Calculated properties

BiMg₂O₄ [C2/m]
functional: DFT-r2SCAN
volume: 13 Å³ per atom

Na₂AgSb [Cmcm]
functional: DFT-r2SCAN
volume: 26 Å³ per atom
experimental value: volume 26.50 Å³/atom (diffraction)

Mn₃Os₁₃ [Amm2]
functional: DFT-r2SCAN
volume: 14 Å³ per atom

YAu₂Si₂ [I4/mmm]
functional: DFT-PBEsol
volume: 18 Å³ per atom

InNb₃O₉ [P2₁]
functional: r2SCAN+rVV10
volume: 12 Å³ per atom

α-trisilicon tetranitride
functional: r2SCAN+rVV10
volume: 10 Å³ per atom
experimental value: volume 10.49 Å³/atom (diffraction)

Ga2Se5 [C2/c]
functional: DFT-r2SCAN
volume: 27 Å³ per atom

CaLaHg6 [P-6m2]
functional: DFT-r2SCAN
volume: 25 Å³ per atom

SrSb2 [P21/m]
functional: r2SCAN+rVV10
volume: 32 Å³ per atom

Li₂CaSiS₄ [I-42m]
functional: DFT-r2SCAN
volume: 19 Å³ per atom

Ca2Al2O5 [Ima2]
functional: DFT-r2SCAN
volume: 11 Å³ per atom

SrNi₂(AsO₄)₂ [R-3]
functional: r2SCAN+U
volume: 12 Å³ per atom

KSr₂BiO₅ [Immm]
functional: DFT-r2SCAN
volume: 17 Å³ per atom

N₂S₃O [P2₁2₁2₁]
functional: r2SCAN+rVV10
volume: 19 Å³ per atom

LiSmMo₂O₈ (lithium samarium double molybdate) [I-4]
functional: DFT-r2SCAN
volume: 13 Å³ per atom

Ag₂S (disilver sulfide) [Cmcm]
functional: HSEsol
volume: 20 Å³ per atom
experimental value: Ag2S (P21/c): volume 17.97 Å³/atom (diffraction)

SrNd3Ni2O8 [Amm2]
functional: r2SCAN+U
volume: 13 Å³ per atom

La4Al2O9 [P21/c]
functional: DFT-HSE06
volume: 16 Å³ per atom

Hf₂TiN [Immm]
functional: DFT-r2SCAN
volume: 16 Å³ per atom

NbTe₅ [Cmcm]
functional: r2SCAN+D4
volume: 33 Å³ per atom

In₂AlAsSe₃ [P1]
functional: r2SCAN+rVV10
volume: 27 Å³ per atom

Ca₂Ti₃O₈ [C2/m]
functional: r2SCANh
volume: 12 Å³ per atom

GePN₃ [Cc]
functional: DFT-HSE06
volume: 12 Å³ per atom

Pt6AuZn5 [Immm]
functional: DFT-r2SCAN
volume: 15 Å³ per atom

SrLaMnSbO₆ [Pc]
functional: DFT-r2SCAN
volume: 13 Å³ per atom

Mn6O11(OH) [Cc]
functional: DFT-r2SCAN
volume: 9 Å³ per atom

Ca4LaTe5 [I4/m]
functional: DFT-r2SCAN
volume: 33 Å³ per atom

GeTa₂O₆ [C2/c]
functional: DFT-HSE06
volume: 13 Å³ per atom

CsSm₂CuS₄ [Cmcm]
functional: r2SCAN+rVV10
volume: 25 Å³ per atom

Ag₂CdGeS₄ [I-42m]
functional: DFT-HSE06
volume: 23 Å³ per atom

SrZr(BO₃)₂ [R-3]
functional: DFT-r2SCAN
volume: 12 Å³ per atom

LaTe (lanthanum monotelluride) [P6₃/mmc]
functional: r2SCAN+rVV10
volume: 34 Å³ per atom
experimental value: LaTe (Fm-3m): volume 32.91 Å³/atom (diffraction)